## TiSn<sub>2</sub>S<sub>6</sub> (P-3m1)
r2SCAN+rVV10 results
calculated band gap: 0.61 eV

## SnCdSTe (R3m)
LDA (VWN) results
remark: doubtful
density of states within about 0.2 eV of the Fermi level: 0.116 states/eV per atom

## B4 MgS
PBEsol results
shear modulus (Hill average): 17.75 GPa
Young's modulus (Hill average): 48.34 GPa
elastic constant C11: 85.12 GPa
elastic constant C12: 50.54 GPa
elastic constant C13: 44.26 GPa

## wurtzite AlN (P63mc)
GW (G₀W₀@PBE) results
calculated band gap: 5.65 eV
experimental value: band gap 6.2 eV (2H, direct)

## Si2CGe (Cm)
PBE results
formation energy: 0.23 eV/atom

## LaErPAs (R3m)
PBE results
mean Fermi velocity: 1.220 10⁵ m/s
largest spin moment on one atom: 2.728 μB

## naquite (FeSi), ε_[001] = +0.8%, uniaxial
PBE results
remark: without LO-TO splitting
highest zone-center phonon frequency: 465 cm-1
experimental value: unstrained FeSi (cubic B20, P213): highest zone-centre phonon 436 cm⁻¹ (Raman scattering)

## VMoO<sub>5</sub> (Amm2)
PBEsol results
remark: doubtful: it includes the strain energy of another functional's geometry
formation energy: -2.14 eV/atom

## VNbCP (P-6m2), (10-10) biaxial strain, ε = -1.6%
PBE results
calculated band gap: 0.00 eV

## VNbO<sub>4</sub> (Cmmm), (100) biaxial strain, ε = +2%
PBE results
density of states within about 0.2 eV of the Fermi level: 0.611 states/eV per atom
spin polarisation near the Fermi level: 91.14 %
largest spin moment on one atom: 1.693 μB
energy relative to the unstrained cell: 11.54 meV/atom
mean in-plane stress, positive in tension: 7.920 GPa

## GeSi5 (Imm2), +3% uniaxial strain along [001]
PBEsol results
energy relative to the unstrained cell: 6.775 meV/atom
uniaxial stress, positive in tension: 3.614 GPa

## Cs<sub>2</sub>Se (P6<sub>3</sub>/mmc), under 0.5 GPa
LDA results
mean electron effective mass: 0.26 m_e